First-principles data

Compound, Space group, Case, experiment, Functional, Remark, Result
Nb₂MoS₆, Cm, -, -, r2SCAN+D3(BJ), -, mean density of states in a window of roughly ±0.4 eV centred on EF 0.333 states/eV per atom; ω_max(Γ) of the simulation cell 411.9 cm^-1
W₂TiAl, P4₂/mmc, -, -, PBEsol, -, electrical resistivity at 300 K 68 μΩ-cm
stannite Cu₂ZnSiTe₄, I4̄2m, -, band gap 1.47 eV (tetragonal), DD-r2SCANH, -, theoretical smallest valence-to-conduction band gap at the same k-point 1.056 eV
Hf₂TiSe₆, R3̄, "(0001) biaxial strain, ε = -1.5%", -, optB88-vdW, -, mean density of states in a window of roughly ±0.2 eV centred on EF 0.103 states/eV per atom
PtSBr2, P21/m, -1% biaxial strain in the (100) plane, -, LDA, without LO-TO splitting, highest Γ-point phonon frequency 391 cm^-1
GeFBr, C2/m, -, -, r2SCAN+rVV10, -, average distance from the F site to its 3 nearest neighbors 2.320 Å
Heusler Co₂MnTi, -, -, -, PBEsol, -, volume 12 Å³/atom
ST12 germanium, -, -, -, TASK, -, theoretical smallest valence-to-conduction band gap at the same k-point 1.056 eV
L12 Pd₃Cu, -, -, -, rev-vdW-DF2, -, lowest zone-centre optic mode frequency (negative when imaginary) 148.5 cm^-1
SrAgZnGa₂, I4̄m2, -, -, r2SCAN+SOC, -, formation energy -0.4 eV atom⁻¹
PtZn2, P-3m1, on the lattice of PtAu2, -, HSE06, -, lowest zone-centre optic mode frequency (negative when imaginary) 63.52 cm^-1
BeHg₂ZnTe₄, R3m, "(101̄0) biaxial strain, ε = +1.2%", -, MACE-MPA-0 (machine-learned potential), -, energy difference ΔE with respect to the unstrained lattice 1.954 meV/atom; mean biaxial stress (tension positive) 0.821 GPa
alpha-lanthanum disulfide, -, -, LaS2 (cubic): density 4.9 g/cm³ (theoretical density), r2SCAN, -, density ρ 4.809 g/cc; average nearest-neighbor distance 2.637 Å; a 8.215 Å; b 4.150 Å; c-axis lattice parameter 8.226 Å; β (conventional cell) 90.08 deg
V₈Rh, I4/mmm, uniaxial [001] strain of +1.2%, -, r2SCAN, -, lowest zone-centre optic mode frequency (negative when imaginary) 144.2 cm^-1
RbScGeCl₆, P312, -, -, PBEsol, without LO-TO splitting, highest Γ-point phonon frequency 305 cm^-1
LiPbIrH₆, F4̄3m, -, -, HSE06, -, density ρ 7.055 g/cc; average nearest-neighbor distance 1.874 Å; a 7.295 Å; average distance from the Li site to its 12 nearest neighbors 2.584 Å
IrPtAl2, Cmme, -, -, PBEsol, -, electrical resistivity at 300 K 26 μΩ-cm
MoCo₃, Pm3̄m, -, "MoCo3 (P63/mmc): formation enthalpy -21.2 kJ/mol (298 K, solid-electrolyte emf data)", LDA, -, formation energy -0.1 eV atom⁻¹
BaAl₂PbO₆, R3̄, -, -, HSE06, -, volume 15 Å³/atom
CoCu₂In₂, P3m1, -, -, HSE06, doubtful, magnetic moment 0.4 μB per atom
Ag2MgHgF6, R3, on the lattice of Na2MgHgF6, -, GW (G0W0@PBEsol), -, theoretical bandgap energy 3.6 eV
GaAl₃P₃N, Amm2, -, -, r2SCAN+SOC, -, volume 18 Å³/atom
L12 Mn3Ge, Pm-3m, -2.4% uniaxial strain along [001], "unstrained Mn3Ge (D0_22, I4/mmm): saturation moment per atom 0.23 μB (298 K, composition Mn3.4Ge)", PBEsol, -, magnetic moment 1.3 μB per atom
LiGaSnS₄, I4̄, -, -, PBEsol, -, bulk elastic modulus 27 GPa